Calculated properties

hexagonal AlPt2 (P63/mmc, hexagonal)
functional: RPA@r2SCAN
formation energy from the elements: -0.83 eV/atom
experiment: AlPt2 (Pmma): formation enthalpy = -264 kJ/mol (quoted from the de Boer 1988 and Pretorius 1991 compilations)

rhombohedral IrCo3TaW (R3m, rhombohedral)
functional: DFT (LDA)
remark: doubtful: it includes the strain energy of another functional's geometry
formation energy from the elements: -0.20 eV/atom

trigonal Cr4Mo2V3 (P-3m1, trigonal)
functional: DFT-r2SCAN
formation energy from the elements: 0.06 eV/atom

orthorhombic Be3Cd2S3Se2 (Imm2, orthorhombic)
functional: PET-OMAD-S (machine-learned potential)
formation energy from the elements: -0.76 eV/atom

tetragonal Au8Mo (I4/mmm, tetragonal)
functional: DFT-PBEsol
formation energy from the elements: 0.17 eV/atom

hexagonal NbTi3Se8 (P-6m2, hexagonal)
functional: HSE06+D3(BJ)
remark: doubtful: it includes the strain energy of another functional's geometry
formation energy from the elements: -1.10 eV/atom

orthorhombic ordered SnSe0.5S1.5 (Pmc21, orthorhombic)
functional: DFT-HSE06
remark: doubtful: it includes the strain energy of another functional's geometry
formation energy from the elements: -0.14 eV/atom

trigonal Mo2InCsO8 (P-3m1, trigonal)
functional: r2SCAN-L
remark: doubtful: it includes the strain energy of another functional's geometry
formation energy from the elements: -2.12 eV/atom

orthorhombic Co5Ru3 (Cmmm, orthorhombic)
functional: DFT-r2SCAN
formation energy from the elements: 0.19 eV/atom

tetragonal TaCdNO2 (P4mm, tetragonal)
functional: SCAN
formation energy from the elements: -1.63 eV/atom

orthorhombic In2PdNi (Pmm2, orthorhombic)
functional: optB86b-vdW
remark: doubtful: it includes the strain energy of another functional's geometry
formation energy from the elements: -0.28 eV/atom

Sc5HfAg4 (P4/mmm)
functional: AM05
remark: doubtful: it includes the strain energy of another functional's geometry
formation energy from the elements: -0.20 eV/atom

orthorhombic AgNi7 (Fmm2, orthorhombic)
functional: DFT-PBEsol
formation energy from the elements: 0.16 eV/atom

hexagonal Pt3CaSi2 (P6/mmm, hexagonal)
functional: DFT-r2SCAN
formation energy from the elements: -0.91 eV/atom

tetragonal Mg3FeLu4 (P4/mmm, tetragonal)
functional: GAM
remark: doubtful: it relaxed to a cell whose proportions differ from the given one's by over 8%
formation energy from the elements: 0.07 eV/atom

beta-CuRbC2
functional: RPA@r2SCAN
formation energy from the elements: 0.20 eV/atom

tetragonal ordered Hg0.25Zn0.75Te (I-42m, tetragonal)
functional: rVV10
remark: doubtful: it includes the strain energy of another functional's geometry
formation energy from the elements: -0.30 eV/atom

trigonal In2TaTi3C2 (P3m1, trigonal)
functional: PET-MAD-S 1.6 (machine-learned potential)
formation energy from the elements: -0.76 eV/atom

trigonal MoTi3Si2 (P-3m1, trigonal)
functional: MS-PBEl
remark: doubtful: it includes the strain energy of another functional's geometry
formation energy from the elements: -0.53 eV/atom

cubic TiBaO3 (Pm-3m, cubic)
functional: r2SCAN+D3(BJ)-ATM
formation energy from the elements: -3.45 eV/atom
experiment: TiBaO3 (P4mm): formation enthalpy = -1659.8 kJ/mol, or -3.4405 eV/atom (298 K)

HfZrVTe6 (R3)
functional: MACE-MPA-0 (machine-learned potential)
remark: doubtful: it includes the strain energy of another functional's geometry
formation energy from the elements: -0.66 eV/atom

trigonal Sc2Sn3Se6 (P-31m, trigonal)
functional: SOGGA
remark: doubtful: it includes the strain energy of another functional's geometry
formation energy from the elements: -0.92 eV/atom

Cu6SnO8 (Fm-3m)
functional: DFT-PBEsol
formation energy from the elements: -0.85 eV/atom

monoclinic Fe3MnN4 (Pc, monoclinic)
functional: MACE-MPA-0 (machine-learned potential)
formation energy from the elements: -0.13 eV/atom